Calculated properties

formula & symmetry & case & functional & result & experiment \\
\hline
C$_{3}$H$_{3}$IO$_{2}$ & Cmce, orthorhombic & under 2 GPa pressure & r2SCAN+D3(BJ) & lattice parameter a 5.822 angstrom; b-axis length 5.387 angstrom; length of lattice vector c 27.02 angstrom; calculated density 3.103 g/cm3; mean nearest-neighbour distance 1.211 angstrom; shortest H–X distance (X in the first shell) 1.014 angstrom & C3H3IO2 (Cmce): a = 6.484, b = 5.637, c = 27.519 Å (213 K, diffraction, on the paper's own axes) \\
MoNi3 & Pmmn & +1.2% biaxial strain in the (010) plane & DFT (r2SCAN) & lattice parameter a 4.248 angstrom; b-axis length 4.935 angstrom; length of lattice vector c 4.472 angstrom; calculated density 9.636 g/cm3; mean nearest-neighbour distance 2.462 angstrom; shortest Ni–X distance (X in the first shell) 2.455 angstrom & MoNi3 (oP8, Pmmn): a = 5.06 Å (on the paper's own axes) \\
MnFe3Te4 & P-42m & - & DFT (PBEsol) & lattice parameter a 5.685 angstrom; length of lattice vector c 5.617 angstrom; calculated density 6.704 g/cm3; mean nearest-neighbour distance 2.527 angstrom & - \\
Al$_{3}$B$_{2}$Sb$_{5}$ & I-4m2, tetragonal & - & hybrid DFT (HSE06) & lattice parameter a 4.059 angstrom; length of lattice vector c 29.60 angstrom; calculated density 4.844 g/cm3; mean nearest-neighbour distance 2.490 angstrom; shortest B–X distance (X in the first shell) 2.368 angstrom; first-shell B bond distance (max.) 2.381 angstrom & - \\
La2IrO5 & I4/m & at 2.5 GPa & DFT (r2SCAN) & lattice parameter a 9.074 angstrom; length of lattice vector c 5.645 angstrom; calculated density 7.860 g/cm3; mean nearest-neighbour distance 2.095 angstrom; shortest Ir–X distance (X in the first shell) 1.927 angstrom; first-shell Ir bond distance (max.) 1.927 angstrom & - \\
ZrTiPd$_{2}$Cu$_{2}$Al$_{2}$ & P-4m2, tetragonal & under uniaxial strain of +1.5% in the [001] direction & DFT (r2SCAN) & lattice parameter a 4.343 angstrom; length of lattice vector c 6.395 angstrom; calculated density 7.337 g/cm3; mean nearest-neighbour distance 2.663 angstrom; shortest Al–X distance (X in the first shell) 2.628 angstrom; first-shell Al bond distance (max.) 3.198 angstrom & - \\
ordered ZnSe$_{0.25}$S$_{0.25}$Te$_{0.5}$ & C2, no. 5 & - & hybrid DFT (HSE06) & lattice parameter a 8.277 angstrom; b-axis length 11.67 angstrom; length of lattice vector c 5.853 angstrom; calculated density 5.213 g/cm3; mean nearest-neighbour distance 2.458 angstrom & - \\
In2TaNbO8 & P2 & - & DFT (r2SCAN) & lattice parameter a 4.855 angstrom; b-axis length 5.807 angstrom; length of lattice vector c 5.170 angstrom; calculated density 7.197 g/cm3; mean nearest-neighbour distance 1.961 angstrom; β (conventional cell) 91.18 degrees & - \\